G0W0 with spin-orbit coupling run on GaAlN2 [P3m1] finished: calculated bandgap energy = 4.72 eV
HSE06 run on VSeBr [I4̄m2] finished: calculated bandgap energy = 1.50 eV
HSE06 run on Ag₂SiO₃ [P2₁2₁2₁] finished: calculated bandgap energy = 2.02 eV
HSE06 run on LuZn3As3 [P63/mmc] finished: calculated bandgap energy = 0.82 eV
HSE06 with spin-orbit coupling run on Hg₂BiI₂ [P1̄] finished: calculated bandgap energy = 1.59 eV
HSE06 run on alpha-SnSe finished: calculated bandgap energy = 1.04 eV [experiment: band gap 0.9 eV (orthorhombic GeS type)]
HSE06 run on Ga2MoO6 [P42/mnm] finished: calculated bandgap energy = 2.00 eV
HSE06+D3 run on In₂AgSbTe₂ [I4̄m2] finished: calculated bandgap energy = 0.63 eV
HSE06 run on Pt₂MnSe₆ [C2/m] finished: calculated bandgap energy = 0.00 eV
HSE06 run on Cd₄TeSe₃ [I4̄2m] finished: calculated bandgap energy = 1.47 eV
HSE06 run on CsNa₂Be₆B₅O₁₅ [C2] finished: calculated bandgap energy = 6.19 eV
HSE06 run on Mn₂CdCl₆ [P3̄1m] finished: calculated bandgap energy = 4.63 eV